Calculated properties

TaMo2VSe8 [P3m1], +1.5% uniaxial deformation along [11-20]
functional: HSE06
calculated bandgap: 0.0 eV

PbCsI3 [Cmcm]
functional: PBEsol0
calculated bandgap: 3.7 eV

KYHfTiO6 [F-43m], on the lattice of KLaHfTiO6
functional: QSGW
calculated bandgap: 4.8 eV

Cd2PbSSe2 [Imm2]
functional: TPSS
calculated bandgap: 1.2 eV

Sr2CPNIBr [Pm], fixed Ba2CPNIBr cell
functional: DD-r²SCANH
calculated bandgap: 4.6 eV

FeIn4 [Im-3m]
functional: HSE06
calculated bandgap: 0.0 eV

Zr3HfO8 [P1]
functional: PBEsol
calculated bandgap: 3.9 eV

BiYNa2Te4 [P2/m]
functional: HSE06
calculated bandgap: 1.9 eV

Zn7SrO8 [P3m1]
functional: HSE06
calculated bandgap: 2.6 eV

layered perovskite MoSr2O4, shear strain of +3.6% between the [110] and [001] directions
functional: HSE06
calculated bandgap: 0.0 eV
measured: unstrained MoSr2O4 (I4/mmm): band gap 0 eV (a metal, no gap)

InAl6P7 [R3m]
functional: HSE06
calculated bandgap: 1.7 eV

Co3Mo3Nb [P-6m2], -2.25% uniaxial deformation along [11-20]
functional: HSE06
calculated bandgap: 0.0 eV

NiCo3Ir [Imm2]
functional: PBEsol+DMFT
calculated bandgap: 0.0 eV

Rb2TeCl4Br2 [I4/mmm], -0.8% uniaxial deformation along [110]
functional: HSE06
calculated bandgap: 3.0 eV

SnK2Br6 [I4/m]
functional: HSEsol
calculated bandgap: 2.8 eV

AlCdCl5 [Immm]
functional: PBEsol
calculated bandgap: 1.6 eV

LuCr2AlO6 [R3]
functional: HSEsol
calculated bandgap: 4.2 eV

Ba3NiNb2O9 [P-3m1], -1.5% uniaxial strain along [11-20]
functional: HSE06
calculated bandgap: 4.2 eV

VCsCl6 [F-43m]
functional: GW (G0W0 from r²SCAN)
calculated bandgap: 3.5 eV

IrCu5 [R32]
functional: HSE06
calculated bandgap: 0.0 eV

ZnPbMg2Te4 [Pm]
functional: DD-r²SCANH
calculated bandgap: 1.5 eV

Zr3Ba4Se10 [I4/mmm], fixed Ba4Zr3S10 cell
functional: r²SCAN
remark: doubtful: the gap is so narrow that the bands may be crossed or inverted
calculated bandgap: 0.1 eV

Y4C3 [I-43d], at 4.5 gigapascals
functional: HSE06
calculated bandgap: 1.0 eV

CdLiCsSe2 [P2/m]
functional: r²SCAN
calculated bandgap: 2.4 eV

Te2SeSO8 [Cm], -0.5% uniaxial deformation along [010]
functional: MN15
calculated bandgap: 6.1 eV

C3H3IO2 [Cmce]
functional: PBEsol0
calculated bandgap: 4.4 eV

Al5Cu2Ni2Rh [P4mm], +1% isotropic strain within the (001) plane
functional: HSE12s
calculated bandgap: 0.0 eV

MgLi2I4 [Cmmm]
functional: HSE06
calculated bandgap: 4.4 eV

LaSrO4 [C2/m], ordering with C2/m symmetry, 54% of pairs unlike
functional: HSE06
calculated bandgap: 0.0 eV

Na3RbK2Bi2 [P3m1]
functional: HSE06
calculated bandgap: 0.2 eV

Co6IrCu2Ru6 [Cm]
functional: r²SCAN
remark: not the ground state
calculated bandgap: 0.0 eV

Sn2Ni2VY [R3m]
functional: GW (G0W0 from PBE)
calculated bandgap: 0.6 eV